{"formula": "MnH10C8O12", "sg": "P-1, no. 2", "xc": "hybrid DFT (HSE06)", "magnitude of the largest Mn magnetic moment within atomic spheres [μ_B]": 4.28}
{"formula": "YTiO3", "sg": "Cc", "xc": "hybrid DFT (HSE06)", "magnitude of the largest Ti magnetic moment within atomic spheres [μ_B]": 0.66, "lab value": "YTiO3 (Pnma): ordered moment 0.77 μB (powder, for Ti, low temperature, neutron diffraction)"}
{"formula": "BaLa4Cr4TiO15", "sg": "C2/c, no. 15", "xc": "hybrid DFT (HSE06)", "magnitude of the largest Cr magnetic moment within atomic spheres [μ_B]": 2.39}
{"formula": "NiFeIrO6", "sg": "P-31c, no. 163", "xc": "hybrid DFT (HSE06)", "magnitude of the largest Fe magnetic moment within atomic spheres [μ_B]": 3.91, "magnitude of the largest Ni magnetic moment within atomic spheres [μ_B]": 1.64, "magnitude of the largest Ir magnetic moment within atomic spheres [μ_B]": 0.83, "magnitude of the largest O magnetic moment within atomic spheres [μ_B]": 0.19}
{"formula": "(O2)ZrF5", "sg": "Cmmm, no. 65", "xc": "hybrid DFT (HSE06)", "magnitude of the largest O magnetic moment within atomic spheres [μ_B]": 0.30}
{"formula": "NaIn2VF6", "sg": "R-3m, no. 166", "xc": "hybrid DFT (HSE06)", "magnitude of the largest V magnetic moment within atomic spheres [μ_B]": 1.55}
{"formula": "RbLiCoBr4", "sg": "P21/m", "xc": "hybrid DFT (HSE06)", "magnitude of the largest Co magnetic moment within atomic spheres [μ_B]": 2.60}
{"formula": "NiSb2O6", "sg": "P42/mnm", "xc": "hybrid DFT (HSE06)", "magnitude of the largest Ni magnetic moment within atomic spheres [μ_B]": 1.73, "lab value": "ordered moment 1.6 μB (for Ni, 1.5 K, neutron powder diffraction)"}
{"formula": "MnZr6Cl15", "sg": "Im-3m, no. 229", "xc": "hybrid DFT (HSE06)", "magnitude of the largest Mn magnetic moment within atomic spheres [μ_B]": 0.48, "magnitude of the largest Zr magnetic moment within atomic spheres [μ_B]": 0.17}
{"formula": "Ag6GeF12", "sg": "R-3, no. 148", "xc": "hybrid DFT (HSE06)", "magnitude of the largest Ag magnetic moment within atomic spheres [μ_B]": 0.22}
{"formula": "quadruple perovskite PrCu3Mn4O12", "xc": "hybrid DFT (HSE06)", "remark": "4f moments left out", "magnitude of the largest Mn magnetic moment within atomic spheres [μ_B]": 2.92, "magnitude of the largest Cu magnetic moment within atomic spheres [μ_B]": 0.73}
{"formula": "NiScF6", "sg": "R-3, no. 148", "xc": "hybrid DFT (HSE06)", "magnitude of the largest Ni magnetic moment within atomic spheres [μ_B]": 2.33}
{"formula": "AgCu3F6", "sg": "C2/m", "xc": "hybrid DFT (HSE06)", "magnitude of the largest Cu magnetic moment within atomic spheres [μ_B]": 0.71}
{"formula": "AgRuO4", "sg": "I41/a", "xc": "hybrid DFT (HSE06)", "magnitude of the largest Ru magnetic moment within atomic spheres [μ_B]": 0.36}
{"formula": "ScCr2VO6", "sg": "R3", "xc": "hybrid DFT (HSE06)", "magnitude of the largest Cr magnetic moment within atomic spheres [μ_B]": 2.44, "magnitude of the largest V magnetic moment within atomic spheres [μ_B]": 1.54}
{"formula": "SrLa2Cr2O7", "sg": "I4/mmm", "xc": "hybrid DFT (HSE06)", "magnitude of the largest Cr magnetic moment within atomic spheres [μ_B]": 2.35}
{"formula": "AgCrF6", "sg": "P-1", "xc": "hybrid DFT (HSE06)", "magnitude of the largest Cr magnetic moment within atomic spheres [μ_B]": 1.60, "magnitude of the largest Ag magnetic moment within atomic spheres [μ_B]": 0.65}
{"formula": "Cu5MnF12", "sg": "C2/m", "xc": "hybrid DFT (HSE06)", "magnitude of the largest Mn magnetic moment within atomic spheres [μ_B]": 4.14, "magnitude of the largest Cu magnetic moment within atomic spheres [μ_B]": 0.84}
{"formula": "VS3", "sg": "P2_1/m, no. 11", "xc": "hybrid DFT (HSE06)", "magnitude of the largest V magnetic moment within atomic spheres [μ_B]": 1.17, "magnitude of the largest S magnetic moment within atomic spheres [μ_B]": 0.24}
{"formula": "Ag5ZnF8", "sg": "I-4, no. 82", "xc": "hybrid DFT (HSE06)", "magnitude of the largest Ag magnetic moment within atomic spheres [μ_B]": 0.57}
{"formula": "CsBa2MoF8", "sg": "P2/m, no. 10", "xc": "hybrid DFT (HSE06)", "magnitude of the largest Mo magnetic moment within atomic spheres [μ_B]": 1.77}
{"formula": "CaN2", "sg": "I4/mmm, no. 139", "xc": "hybrid DFT (HSE06)", "magnitude of the largest N magnetic moment within atomic spheres [μ_B]": 0.29}
{"formula": "LiCuMnCl6", "sg": "P4_2nm, no. 102", "xc": "hybrid DFT (HSE06)", "magnitude of the largest Mn magnetic moment within atomic spheres [μ_B]": 3.74, "magnitude of the largest Cu magnetic moment within atomic spheres [μ_B]": 0.66}
{"formula": "Na4NiF6", "sg": "R-3c, no. 167", "xc": "hybrid DFT (HSE06)", "magnitude of the largest Ni magnetic moment within atomic spheres [μ_B]": 1.74}
{"formula": "LiCoCrO4", "sg": "C2/c, no. 15", "xc": "hybrid DFT (HSE06)", "magnitude of the largest Cr magnetic moment within atomic spheres [μ_B]": 2.40, "magnitude of the largest Co magnetic moment within atomic spheres [μ_B]": 1.08}
{"formula": "RbSrCrF6", "sg": "Imma, no. 74", "xc": "hybrid DFT (HSE06)", "magnitude of the largest Cr magnetic moment within atomic spheres [μ_B]": 2.41}
{"formula": "SrPt2O6", "sg": "P-31m, no. 162", "xc": "hybrid DFT (HSE06)", "magnitude of the largest Pt magnetic moment within atomic spheres [μ_B]": 0.32, "magnitude of the largest O magnetic moment within atomic spheres [μ_B]": 0.18}
{"formula": "Ba4YPd3O12", "sg": "R-3m, no. 166", "xc": "hybrid DFT (HSE06)", "magnitude of the largest Pd magnetic moment within atomic spheres [μ_B]": 0.12}
{"formula": "FeAmO3", "sg": "Pnma", "xc": "hybrid DFT (HSE06)", "magnitude of the largest Am magnetic moment within atomic spheres [μ_B]": 5.44, "magnitude of the largest Fe magnetic moment within atomic spheres [μ_B]": 3.98}
{"formula": "Cu5O4(AsO4)2", "sg": "P-1, no. 2", "xc": "hybrid DFT (HSE06)", "magnitude of the largest Cu magnetic moment within atomic spheres [μ_B]": 0.74}
{"formula": "KBiMn2Cl8", "sg": "P-1", "xc": "hybrid DFT (HSE06)", "magnitude of the largest Mn magnetic moment within atomic spheres [μ_B]": 4.43}
{"formula": "Ni2Mn3O8", "sg": "C2/m, no. 12", "xc": "hybrid DFT (HSE06)", "magnitude of the largest Mn magnetic moment within atomic spheres [μ_B]": 2.61, "magnitude of the largest Ni magnetic moment within atomic spheres [μ_B]": 1.67}